{"formula": "Cr3PtN", "sg": "P-1", "xc": "r2SCAN", "mean atomic volume [Å^3/atom]": 12}
{"formula": "strontium tantalum vanadium oxide (Sr2TaVO6)", "sg": "I4/m", "xc": "r2SCAN+U", "mean atomic volume [Å^3/atom]": 12}
{"formula": "ThCd2SiP4", "sg": "I-42m", "xc": "r2SCAN", "mean atomic volume [Å^3/atom]": 21}
{"formula": "SrGe3SiO9", "sg": "P321", "xc": "HSE06", "mean atomic volume [Å^3/atom]": 13}
{"formula": "sodium tantalum telluride (NaTaTe2)", "sg": "P31m", "xc": "r2SCAN+rVV10", "mean atomic volume [Å^3/atom]": 26}
{"formula": "Co2(SeO3)(TeO3)", "sg": "R3", "xc": "r2SCAN+U+rVV10", "mean atomic volume [Å^3/atom]": 14}
{"formula": "Er-Pt-Ga compound Er2Pt9Ga3", "sg": "Cmcm", "xc": "r2SCAN", "mean atomic volume [Å^3/atom]": 17}
{"formula": "barium niobium oxide (Ba4Nb9O16)", "sg": "I4/mmm", "xc": "r2SCAN", "mean atomic volume [Å^3/atom]": 14}
{"formula": "thorium magnesium boride (ThMg34B70)", "sg": "P6/m", "xc": "r2SCAN", "mean atomic volume [Å^3/atom]": 10}
{"formula": "alpha-Bi2O3", "xc": "r2SCANh", "mean atomic volume [Å^3/atom]": 17, "experiment": "volume = 16.51 Å³/atom (diffraction)"}
{"formula": "clinopyroxene-type LiVO3", "xc": "PBEsol", "mean atomic volume [Å^3/atom]": 12}
{"formula": "Mn11Sb2O14", "sg": "R-3m", "xc": "r2SCAN+U", "mean atomic volume [Å^3/atom]": 13}
{"formula": "Fe6Ge2P", "sg": "P-62m", "xc": "r2SCAN", "mean atomic volume [Å^3/atom]": 12}
{"formula": "TlMgB5O10", "sg": "P21/c", "xc": "r2SCAN", "mean atomic volume [Å^3/atom]": 9}
{"formula": "Ca26RuC27Se9", "sg": "P3m1", "xc": "HSE06", "mean atomic volume [Å^3/atom]": 19}
{"formula": "hafnium germanide (HfGe)", "sg": "P2_13", "xc": "r2SCAN", "mean atomic volume [Å^3/atom]": 19}